DFT results

According to DFT (r2SCAN), Hf2Si2AsSe [P4/nmm] (no spin) has a calculated density of 8.78 g cm⁻³, a cohesive energy E_c of 5.50 eV/atom and an electronic DOS g(E_F) of 0.204 per eV per atom.
At the DFT (r2SCAN) level, the (10-11) surface of hexagonal IrB (iridium monoboride) [P6_3/mmc, hexagonal] shows a γ_surf of 1.98 J/m2.
According to r2SCAN+rVV10, CsKCr3S4 [P1] (remark: the magnetic order is undecided) has a maximum local magnetic moment of 3.14 μB, a volume magnetization μ_0M of 0.00 T and an energy by which FM order is favored over the best competing order of -214 meV per magnetic atom.
According to r2SCAN+U, orthorhombic Pb2CoVO5 [Pnma, orthorhombic] has a volume per atom of 13.3 Å³ per atom.
According to HSE06, on r2SCAN+rVV10's cells, CsAgBr2 [Cmcm] has a dE_g/dP (HSE06) of 19 meV per GPa and a HSE06 band gap volume deformation potential of -0.43 eV.
At the DFT-PBE level, cubic LiB6 (lithium hexaboride) [Fm-3m, cubic] shows a magnetization M of 0.00 Bohr magnetons per atom.
According to DFT (r2SCAN), tetragonal LaZnNTe [P4/nmm, tetragonal] has a calculated density of 5.91 g cm⁻³, a formation energy with respect to competing phases of 269 meV/atom, a cohesive energy E_c of 4.00 eV/atom and an electronic DOS g(E_F) of 0.31 per eV per atom.
According to r2SCAN+rVV10, Pb(OH)2 [Cc] has a calculated density of 6.85 g cm⁻³ and a cohesive energy E_c of 3.79 eV/atom. In the lab, Pb(OH)2 (phase not stated) shows a density of 5.69 g/cm³.
According to DFT-PBEsol, orthorhombic Ba4CaCdBi4 [I222, orthorhombic] has a magnetization M of 0.00 Bohr magnetons per atom.
According to r2SCAN+rVV10, Rb3Cu2Ti2Cl13 [Pmm2] has a volume per atom of 24.8 Å³ per atom.
According to r2SCAN+D3, tetragonal NaOH (sodium hydroxide) [P4mm, tetragonal] has a calculated density of 2.16 g cm⁻³ and a formation energy with respect to competing phases of 91 meV/atom. When NaOH (Cmcm) is measured, the density is 2.03 g/cm³.
According to DFT-PBE, NbIrSi [Pnma] has a calculated density of 11.55 g cm⁻³, a formation energy with respect to competing phases of -190 meV/atom, a cohesive energy E_c of 7.16 eV/atom and an electronic DOS g(E_F) of 0.23 per eV per atom.
According to hybrid DFT (HSE06), Cs2RbLiS2 [P21/m] has a calculated min. direct gap of 3.12 eV.
At the DFT (r2SCAN) level, KPd2Te3 [R-3m] shows a volume per atom of 30.4 Å³ per atom.
At the r2SCAN+U level, Cs3V4F12 [R3m] shows a calculated min. direct gap of 0.34 eV.
At the DFT (r2SCAN) level, trigonal K2Ga4O7 [P-31m, trigonal] shows a calculated energy band gap of 3.83 eV.
At the hybrid DFT (HSE06) level, rhombohedral NaErS2 [R-3m, rhombohedral] (remark: 4f levels left out) shows a calculated energy band gap of 3.14 eV.
According to DFT (r2SCAN), trigonal ScTaMoO7 [P31c, trigonal] has a volume per atom of 20.7 Å³ per atom.
According to r2SCAN+U, cubic LaCrO3 (lanthanum chromite) [Pm-3m, cubic] has a magnetization M of 0.00 Bohr magnetons per atom.
According to r2SCAN+rVV10, tetragonal Na3LaSb2 [I-42d, tetragonal] has a calculated energy band gap of 1.60 eV.
According to DFT (r2SCAN), cubic Ti2FeCo [Fm-3m, cubic] has a calculated density of 6.60 g cm⁻³, a formation energy with respect to competing phases of -1 meV/atom, a cohesive energy E_c of 5.01 eV/atom and an electronic DOS g(E_F) of 0.44 per eV per atom.
According to PBE0, BaHfF6 [Cmme] has a calculated min. direct gap of 10.27 eV, a calculated E_g^SOC of 10.17 eV, a calculated density of 5.93 g cm⁻³ and a formation energy with respect to competing phases of -4 meV/atom.
According to r2SCAN+U, Ba2MnSbO6 [I4/mmm] has a calculated min. direct gap of 1.20 eV.
At the r2SCAN+U+rVV10 level, trigonal Zn3MnO4 [P3m1, trigonal] shows a maximum local magnetic moment of 3.95 μB, a volume magnetization μ_0M of 0.00 T and an energy by which FM order is favored over the best competing order of -132 meV per magnetic atom.
At the DFT-PBE level, B2 IrAl [Pm-3m, cubic] shows a heat of formation of -0.93 eV/atom. Experiment gives it a formation enthalpy of -185.5 kJ/mol, or -0.9613 eV/atom (powder, direct synthesis calorimetry).
At the DFT (r2SCAN) level, monoclinic La2GaGe2 [C2/c, monoclinic] shows a heat of formation of -0.81 eV/atom.
According to DFT (r2SCAN), cubic LiBa4Bi3O12 [Im-3m, cubic] has a heat of formation of -2.00 eV/atom.
According to DFT (r2SCAN), tetragonal Sc3Co2Sn [P-4m2, tetragonal] has a heat of formation of -0.10 eV/atom.
According to DFT (r2SCAN), RbSc(SeO4)2 [P-3] has a magnetization M of 0.00 Bohr magnetons per atom.
According to r2SCAN+rVV10, tetragonal HgF (mercurous fluoride) [I4/mmm, tetragonal] has a G of 17 GPa and a Young's modulus of 47 GPa.
At the DFT-PBE level, Li2OH3F3 [Cmc21] shows a heat of formation of -2.02 eV/atom.
According to hybrid DFT (HSE06), hexagonal LiZnP (lithium zinc phosphide) [P6_3mc, hexagonal] has a calculated min. direct gap of 2.06 eV.